1. tetragonal Hf1 O4 Zr1 [P$\bar{4}$m2]: PBEsol volume 11.0 Å³/atom
2. hexagonal Co1 Sb6 Te2 [P$\bar{6}$2m]: LDA density of states at the Fermi level 0.627 states/eV per atom
3. tetragonal F4 I1 P1 [P4/nmm]: PBE volume 22.4 Å³/atom
4. monoclinic Ba1 O6 Sn3 Sr2 [C2]: PET-OMat-S (machine-learned potential) volume 18.8 Å³/atom
5. LiMnOS [P3m1]: PBEsol formation energy -1.24 eV/atom
6. rhombohedral LaOF: r²SCAN+rVV10 theoretical band gap 4.65 eV
7. Hf1 Pt1 Se3 Te1, 2D slab, biaxial in-plane strain ε = -0.8%: LDA (remark: doubtful) work function 4.63 eV
8. In3Ag5O4 [P2]: PBEsol+D3(BJ) (remark: doubtful: it includes the strain energy of another functional's geometry) formation energy -0.22 eV/atom
9. Mo2N [R-3m]: r²SCAN+D3(BJ) density of states within about 0.2 eV of the Fermi level 0.536 states/eV per atom, mean Fermi velocity 4.116 10⁵ m/s
10. Pb3SiS8 [R-3m], +1.6% biaxial strain in the (0001) plane: LDA density of states within about 0.4 eV of the Fermi level 0.345 states/eV per atom, energy relative to the unstrained cell 1.818 meV/atom, mean in-plane stress, positive in tension 0.836 GPa
11. cubic La4 Mg1 O1 P4 [P$\bar{4}$3m]: HSE03 theoretical smallest direct gap 0.484 eV
12. SnGeSe4 [P-3m1]: r²SCAN+D3(BJ) theoretical band gap 0.25 eV
13. orthorhombic O2 Zr1 [Pca2$_1$]: r²SCAN+rVV10 theoretical smallest direct gap 4.515 eV [measured: O2 Zr1 (monoclinic, P21/c): smallest direct gap = 5.3 eV (electron energy loss spectroscopy)]
14. HfGeO4 [I-4m2]: HSEsol theoretical band gap 4.46 eV
15. Ru3Pt [Pm-3m]: PBE volume 14.2 Å³/atom
16. rhombohedral Al1 As1 In1 P1 [R3m], +2% (0001) biaxial strain, out-of-plane dimension fixed: PBEsol energy relative to the unstrained cell 9.386 meV/atom, mean in-plane stress, positive in tension 3.016 GPa
17. trigonal Hf1 S2 Se2 Zr1 [P$\bar{3}$m1], +3% axial strain in the [1$\bar{1}$00] direction: HSE06@PBE theoretical band gap 1.00 eV
18. ZrNbTi2O8 [C222], +2.4% biaxial strain in the (010) plane, other dimensions held: LDA magnetic moment 0.00 μB/atom
19. monoclinic As1 Ga3 O12 P2 [C2]: HSE06@PBE theoretical band gap 5.92 eV
20. orthorhombic Fe1 Pd1 Pt2 [Pmmm]: PBEsol magnetic moment 0.00 μB/atom
21. monoclinic Pd1 Pt1 Si4 Ti2 [Pm]: PBEsol formation energy -0.58 eV/atom
22. tetragonal O6 Sr2 Ti1 Zr1 [I4/m], -1.5% axial strain in the [110] direction: mBJ theoretical band gap 3.63 eV
23. orthorhombic C1 Hf1 N3 Ta3 [Amm2]: PBEsol density 14.82 g/cm³, mean distance to the nearest neighbour 2.185 Å, lattice constant a 3.124 Å, lattice constant b 6.257 Å, lattice constant c 8.887 Å, mean distance from the Ta site to its 6 nearest neighbours 2.213 Å
24. zinc-blende GaN, under uniaxial strain of +3% in the [111] direction, other dimensions fixed: PBE (remark: without LO-TO splitting) highest zone-center phonon 499 cm-1 [measured: unstrained GaN (F-43m): highest zone-centre phonon = 552 cm⁻¹]